{"compound": "KClO4", "space_group": "Pnma, #62", "system": "compare: mixture", "method": "LDA", "DFT-LDA atomic volume [A^3/atom]": 13.52, "energy of formation ΔE_f (DFT-LDA) [eV atom⁻¹]": -1.013, "experiment": "volume 14.80 Å³/atom (120 K, diffraction), formation enthalpy -103.8 kcal/mol, or -0.7502 eV/atom (298 K)"}